Computed values

Calculations on In3Al4P3As4 (R3m) with PBEsol yield a computed direct band gap of 0.836 eV.
With r2SCAN, we obtain for FeNiB2 (Amm2, no. 38) (+2.4% uniaxial deformation along [010]) a computed bandgap of 0.0 eV.
With r2SCAN, we obtain for ZrHf4N5 (Immm, no. 71) a near-Fermi-level density of states (DOS, window half-width ≈ 0.2 eV) of 0.282 states/eV per atom.
Calculations on gamma-Si3N4 (Fd-3m, no. 227) ([001]–[110] shear strain: +5.4%) with AM05 yield an elastic strain energy of 25.40 meV per atom and a shearing stress of 18.06 GPa.
With PBE, we obtain for Pb2ZrSnO6 (R3m, no. 160) (under 2.5 GPa) a computed direct band gap of 3.046 eV.
Calculations on LiCu3O8 (Amm2, no. 38) with PBE yield a calculated density of 3.901 g cm⁻³, a mean nearest-neighbour distance of 1.772 Å, an a-axis lattice constant of 7.650 Å, a b of 3.079 Å, a c lattice constant of 11.77 Å and a mean distance between the lithium site and the 6 closest atoms of 2.155 Å.
With LDA+U, we obtain for LiFePO4 (Pnma) (-3% biaxial strain in the (001) plane) (remark: not the ground state) a net spin moment of 0.6 μB per atom. Measurements on unstrained LiFePO4 (orthorhombic olivine, Pnma) find a saturation moment per atom of 0.6286 μB (single crystal, in a saturating field, 5 K, pulsed-field magnetization).
With MACE-MPA-0 (machine-learned potential), we obtain for Ca4PSbO (I4mm, no. 107) an isotropic shear modulus μ (Hill approximation) of 34.35 GPa, an E_VRH of 82.89 GPa, an elastic stiffness constant C11 of 95.09 GPa, an elastic stiffness constant C12 of 31.78 GPa, an elastic stiffness constant C13 of 20.28 GPa and an elastic stiffness constant C33 of 89.87 GPa.
Calculations on YSc7N8 (P2/m, no. 10) ((001) plane strained biaxially by -4.5%) with PBEsol yield a d_max from Y to its first coordination shell of 2.285 Å and a strain component in the direction normal to (001) of 2.151 %.
Calculations on IrCuAl (C2/m, no. 12) with PET-MAD-S 1.6 (machine-learned potential) (remark: without LO-TO splitting) yield a highest-frequency Γ mode without LO–TO splitting of 349 cm-1.
With PW91, we obtain for LuAuSn (F-43m, no. 216) a mean atomic volume of 25 Å³/atom. Experiment gives it a volume of 23.58 Å³/atom (diffraction).
Calculations on W2SSeTe2 (P3m1) (-1.5% biaxial strain in the (0001) plane) with LDA yield an electron effective mass of 0.47 m0.
Calculations on InGaSbAs (R3m, no. 160) with r2SCAN yield a mean atomic volume of 29 Å³/atom.
Calculations on GaAl2BN4 (Fmm2, no. 42) with PBEsol yield an electron effective mass of 0.40 m0.
Calculations on 1T-HfSe2 (P-3m1, no. 164) with PBE+D3(BJ) yield a computed bandgap of 0.3 eV. Experiment gives it a band gap of 1.1 eV.
With PBEsol, we obtain for Mg6CdO7 (R-3m, no. 166) a mean atomic volume of 10 Å³/atom.
Calculations on CdSn2ZnO4 (P4mm, no. 99) with SevenNet-l3i5 (machine-learned potential) (remark: doubtful: it includes the strain energy of another functional's geometry) yield a ΔH_f of -1.0 eV per atom.
Calculations on CeOTe (P3m1, no. 156) with PBE yield an a-axis lattice constant of 3.855 Å, a c lattice constant of 17.78 Å, a calculated density of 6.175 g cm⁻³, a mean nearest-neighbour distance of 2.660 Å, a smallest first-neighbour distance of oxygen of 2.280 Å and a d_max from O to its first coordination shell of 2.370 Å.
With LDA, we obtain for rock-salt GeSe (under 0.5 GPa) a mean atomic volume of 21 Å³/atom. When GeSe (Pnma) at ambient pressure is measured, the volume is 22.57 Å³/atom (diffraction).
With PBEsol, we obtain for TiTaNbC3 (P-3m1, no. 164) (under 2 GPa) a relative volume change of -0.640 %.
Calculations on ZrHfGe2S8 (Immm) with LDA+SOC yield a near-Fermi-level density of states (DOS, window half-width ≈ 0.4 eV) of 0.233 states/eV per atom.
Calculations on TaNb5N6 (Imm2, no. 44) (-3% uniaxial deformation along [001]) with r2SCAN yield a mean atomic volume of 11 Å³/atom.
Calculations on Al6As2PSb3 (Cm) (+2.25% shear strain between [100] and [010]) with PBEsol yield a mean nearest-neighbour distance of 2.479 Å, a smallest first-neighbour distance of phosphorus of 2.386 Å and a d_max from P to its first coordination shell of 2.459 Å.
Calculations on NaGaS2 (P-6m2, no. 187) with LDA yield a near-Fermi-level density of states (DOS, window half-width ≈ 0.2 eV) of 0.552 states/eV per atom.